Simulation summary

When Cu2InGaSe4 (I-4) is calculated with HSE06, the theoretical bandgap is 1.06 eV.
When CeZn5 (P6/mmm) is calculated with PET-OMat-S (machine-learned potential), the cell volume per atom is 17.8 Å³ per atom. Experiment gives it a volume of 18.21 Å³/atom (diffraction).
When Co3S4 (Fd-3m) (-1.5% uniaxial strain along [001]) is calculated with MACE-MPA-0 (machine-learned potential), the E_strain is 1.596 meV/atom and the uniaxial normal stress (compression negative) is -2.360 GPa.
When MnP-type platinum silicide (under uniaxial strain of +1% in the [001] direction) is calculated with revPBE, the cell volume per atom is 15.7 Å³ per atom. Experimentally, unstrained PtSi (Pnma) has a volume of 14.79 Å³/atom (diffraction).
When Tm3Ni6Sn5 (Immm) is calculated with PBE, the cell volume per atom is 18.1 Å³ per atom.
We ran HSE06 on Fe6AlAsN2 (I-42m) and found that its theoretical bandgap is 0.00 eV.
When vanadium monoxide (VO) (I4/mmm) (pressurized to 8 GPa) is calculated with RPBE, the average DOS within approximately ±0.4 eV of the Fermi level is 0.499 states/eV per atom and the maximum site-projected spin moment is 1.966 μB.
When Sn3As4 (P63/m) is calculated with LDA, the cell volume per atom is 30.6 Å³ per atom.
When Li2ZnSnSe4 (I-4) (under biaxial strain of +1% in the (001) plane) is calculated with HSE06, the theoretical smallest direct gap is 2.408 eV. When unstrained Li2ZnSnSe4 (monoclinic, Pc) is measured, the band gap is 1.87 eV.
We ran PBE+D3(BJ) on Sb6SeTe8 (Cm) (under +3.6% shear between [010] and [001]) and found that its E_strain is 5.317 meV/atom and its shear stress is 1.490 GPa.
We ran PET-OMAD-S (machine-learned potential) on ordered Sn0.2Si0.8C (P3m1) and found that its cell volume per atom is 11.4 Å³ per atom.
We ran PBE on In6SbAs2P3 (P31m) (remark: without LO-TO splitting) and found that its maximum zone-center phonon frequency (no LO-TO splitting) is 292 cm^-1.
We ran vdW-DF-cx on GaAlB2N4 (Amm2) (+2% uniaxial strain along [100], other dimensions held) and found that its theoretical smallest direct gap is 3.168 eV.
When ScGaO3 (R3c) (using the ScAlO3 cell parameters) is calculated with PBE, the theoretical smallest direct gap is 4.591 eV.
When TiOS (Cmmm) is calculated with PBEsol, the formation energy is -2.20 eV per atom.
When wurtzite InP (P63mc) is calculated with PBEsol, the cell volume per atom is 25.4 Å³ per atom. Measurements on InP (F-43m) find a volume of 25.03 Å³/atom (diffraction).
We ran HSEsol on a free-standing 2D crystal of Y2Sb4Te9 and found that its E_vac − E_VBM is 5.51 eV.
When manganese dichloride (MnCl2) (C2/m) is calculated with r²SCAN0, the net magnetic moment μ is 0.00 μB per atom.
We ran PBEsol on Cs2CdZnO3 (Pc) (+3% (100) biaxial strain, out-of-plane dimension fixed) (remark: doubtful) and found that its hole effective mass mh* harmonically averaged over directions is 1.864 m0.
When ordered W0.75Mo0.25Se2 (Imm2) (under biaxial strain of -1% in the (001) plane) is calculated with GFN1-xTB (tight binding) (remark: doubtful), the electron effective mass m* is 0.67 m0.
We ran PET-OMat-S (machine-learned potential) on Ca2Ag3Ga3 (Pm) (+3% biaxial strain in the (010) plane, other dimensions held) and found that its E_strain is 11.76 meV/atom and its average in-plane normal stress (+ tensile, − compressive) is 2.766 GPa.
We ran r²SCAN+D3(BJ) on ordered In0.5Ga0.5Se (P3m1) (under biaxial strain of -0.75% in the (0001) plane) and found that its a-axis lattice constant is 3.851 Å, its unit cell dimension c is 33.29 Å, its mass per unit volume is 5.322 g/cm^3, its average nearest-neighbor distance is 2.540 Å, its shortest Se–neighbor distance in the first coordination shell is 2.485 Å and its maximum first-shell bond length around selenium is 2.607 Å.
When Ta3CrN4 (C2/m) (at 10 GPa) is calculated with HSE06, the theoretical bandgap is 0.00 eV.
When Mn5CdTe (P4/mmm) is calculated with PBEsol, the net magnetic moment μ is 0.00 μB per atom.